First-principles data

Task: estimate the r2SCAN+D3(BJ) result for monoclinic ordered WNbS3.5Se0.5 (Pm, #6).
Answer: density 6.239 g/cc, mean distance to the closest neighbouring atom 2.427 Å, unit-cell edge length a 5.674 Å, b 3.269 Å, lattice parameter c 12.30 Å and angle between the a and c axes of the conventional cell 90.11 °

Q: What does DFT-LDA give for rock-salt TiN (Fm-3m)?
A: The density is 5.641 g/cc, the mean distance to the closest neighbouring atom is 2.088 Å, the unit-cell edge length a is 4.177 Å and the ⟨d⟩ from the Ti site to its 6 NNs is 2.088 Å.
When TiN (Fm-3m) is measured, the density is 5.43 g/cm³ (theoretical (fully dense) value) and a = 4.238 Å (rocksalt).

Task: estimate the DFT (PBEsol) result for fcc Co.
Answer: density 9.414 g/cc, mean distance to the closest neighbouring atom 2.450 Å, unit-cell edge length a 3.464 Å and ⟨d⟩ from the Co site to its 12 NNs 2.450 Å
In the lab, it shows a density of 8.7 g/cm³ (β, 293 K) and a = 3.552 Å (β, fcc, 298 K).

Q: What does DFT (r2SCAN) give for Sr2SnZrO6 (Fm-3m)?
A: The density is 5.789 g/cc, the mean distance to the closest neighbouring atom is 2.212 Å, the unit-cell edge length a is 8.204 Å and the ⟨d⟩ from the Sr site to its 12 NNs is 2.900 Å.

Q: What does PBE+D3(BJ) give for Ta2NbMoSe8 (P3m1)?
A: The density is 7.832 g/cc, the mean distance to the closest neighbouring atom is 2.577 Å, the unit-cell edge length a is 3.385 Å, the lattice parameter c is 25.26 Å and the ⟨d⟩ from the Nb site to its 6 NNs is 2.586 Å.

Task: estimate the DFT (PBE) result for CaF2-type NiSi2.
Answer: density 4.706 g/cc, mean distance to the closest neighbouring atom 2.361 Å, unit-cell edge length a 5.453 Å and ⟨d⟩ from the Ni site to its 8 NNs 2.361 Å
Experimentally, it has a density of 4.83 g/cm³ (cubic, 298 K) and a = 5.41 Å (C1 (CaF2 type)).

Q: What does DFT (PBEsol) give for A15 Cr3Ge (-3% uniaxial deformation along [110])?
A: The density is 8.290 g/cc, the mean distance to the closest neighbouring atom is 2.309 Å, the shortest Ge–neighbor distance in the first coordination shell is 2.475 Å, the longest center-to-vertex distance in the Ge coordination polyhedron is 2.540 Å and the average lateral strain is 0.834 %.
As measured, unstrained Cr3Ge (cubic, Pm-3n) has a density of 7.68 g/cm³ (theoretical).

Task: estimate the DFT-LDA result for anyuiite (AuPb2).
Answer: density 13.78 g/cc, mean distance to the closest neighbouring atom 2.981 Å, unit-cell edge length a 7.246 Å, lattice parameter c 5.614 Å and ⟨d⟩ from the Pb site to its 15 NNs 3.481 Å
As measured, it has a = 7.31, c = 5.644 Å (Fe2B type).

Q: What does DFT (r2SCAN) give for rhombohedral AlO3Ti (R3c, #161)?
A: The density is 4.293 g/cc, the mean distance to the closest neighbouring atom is 1.897 Å, the unit-cell edge length a is 4.972 Å and the ⟨d⟩ from the Ti site to its 6 NNs is 2.054 Å.

Q: What does DFT (r2SCAN) give for trigonal Ga5GeZn2 (P3m1, #156)?
A: The density is 5.783 g/cc, the mean distance to the closest neighbouring atom is 2.544 Å, the unit-cell edge length a is 4.103 Å, the lattice parameter c is 10.87 Å and the avg. 1NN shell distance (Zn site) is 2.658 Å.

Q: What does rev-vdW-DF2 give for trigonal S3SeVW (P3m1, #156)?
A: The density is 6.262 g/cc, the mean distance to the closest neighbouring atom is 2.408 Å, the unit-cell edge length a is 3.203 Å, the lattice parameter c is 12.23 Å and the ⟨d⟩ from the V site to its 6 NNs is 2.363 Å.

Q: What does DFT (PBEsol) give for tetragonal Ba2O6SnZr (P4/mmm, #123)?
A: The density is 6.682 g/cc, the mean distance to the closest neighbouring atom is 2.243 Å, the unit-cell edge length a is 4.175 Å, the lattice parameter c is 8.279 Å and the ⟨d⟩ from the Sn site to its 6 NNs is 2.075 Å.

Q: What does DFT (PBEsol) give for NaCl-type HNa (+1.2% uniaxial deformation along [001])?
A: The density is 1.438 g/cc, the mean distance to the closest neighbouring atom is 2.390 Å, the shortest Na–neighbor distance in the first coordination shell is 2.390 Å, the longest center-to-vertex distance in the Na coordination polyhedron is 2.425 Å and the average lateral strain is -0.240 %.
When unstrained HNa (rock-salt, Fm-3m) is measured, the density is 1.396 g/cm³.

Task: estimate the r2SCAN+D3(BJ) result for Zr3Se5Te (P3m1).
Answer: density 5.569 g/cc, mean distance to the closest neighbouring atom 2.712 Å, unit-cell edge length a 3.814 Å and ⟨d⟩ from the Zr site to its 6 NNs 2.725 Å

Q: What does DFT (r2SCAN) give for InSb (P63/mmc)?
A: The density is 6.876 g/cc, the mean distance to the closest neighbouring atom is 3.058 Å, the unit-cell edge length a is 4.259 Å, the lattice parameter c is 7.274 Å and the shortest distance between indium and a neighbouring atom is 3.058 Å.
Experiment gives InSb (cubic, F-43m) a density of 5.789 g/cm³ (single crystal, 298 K).

Task: estimate the DFT (PBEsol) result for trigonal Ag6Al3Au5 (P3m1, #156).
Answer: density 12.29 g/cc, mean distance to the closest neighbouring atom 2.765 Å, unit-cell edge length a 2.912 Å, lattice parameter c 31.50 Å and ⟨d⟩ from the Al site to its 12 NNs 2.813 Å

Task: estimate the DFT (PBEsol) result for rhombohedral B2HgO6Ti (R-3, #148).
Answer: density 5.851 g/cc, mean distance to the closest neighbouring atom 1.539 Å, unit-cell edge length a 4.846 Å, lattice parameter c 15.33 Å and ⟨d⟩ from the Hg site to its 6 NNs 2.390 Å

Q: What does DFT (PBE) give for rhombohedral Se5TeZn6 (R32, #155)?
A: The density is 6.171 g/cc, the mean distance to the closest neighbouring atom is 2.631 Å, the unit-cell edge length a is 6.732 Å, the lattice parameter c is 18.82 Å and the ⟨d⟩ from the Zn site to its 8 NNs is 2.843 Å.

Task: estimate the DFT (PBEsol) result for Mn (Fm-3m) (started as Fmmm).
Answer: density 8.809 g/cc, mean distance to the closest neighbouring atom 2.447 Å, unit-cell edge length a 3.460 Å and shortest distance between manganese and a neighbouring atom 2.447 Å
In experiments on Mn (bcc), the density is 7.43 g/cm³ (293 K).

Q: What does DFT-LDA give for hexagonal CrO6W (P6/mmm, #191)?
A: The density is 5.045 g/cc, the mean distance to the closest neighbouring atom is 1.825 Å, the unit-cell edge length a is 7.182 Å, the lattice parameter c is 7.335 Å and the ⟨d⟩ from the Cr site to its 6 NNs is 1.816 Å.

Task: estimate the DFT (r2SCAN) result for monoclinic ordered Ga0.25Al0.75N (Cc, #9).
Answer: density 4.030 g/cc, mean distance to the closest neighbouring atom 1.892 Å, unit-cell edge length a 6.248 Å, b 10.82 Å, lattice parameter c 5.927 Å and angle between the a and c axes of the conventional cell 121.8 °

Q: What does DFT (PBEsol) give for hexagonal BN (P-6m2, #187)?
A: The density is 3.565 g/cc, the mean distance to the closest neighbouring atom is 1.799 Å, the unit-cell edge length a is 2.453 Å, the lattice parameter c is 2.218 Å and the shortest distance between boron and a neighbouring atom is 1.799 Å.
Experiment gives BN (phase not stated) a density of 2.25 g/cm³ (300 K).

Task: estimate the DFT (PBE) result for monoclinic CdHgTe3Zn (Cm, #8) (Cm chemical order, 57% hetero-pairs).
Answer: density 6.237 g/cc, mean distance to the closest neighbouring atom 2.737 Å, unit-cell edge length a 7.930 Å, b 13.70 Å, lattice parameter c 7.928 Å and angle between the a and c axes of the conventional cell 109.8 °

Q: What does DFT (PBE) give for tetragonal Al2BiLaO6 (P4/mmm, #123)?
A: The density is 7.521 g/cc, the mean distance to the closest neighbouring atom is 2.056 Å, the unit-cell edge length a is 3.804 Å, the lattice parameter c is 7.597 Å and the ⟨d⟩ from the Bi site to its 12 NNs is 2.690 Å.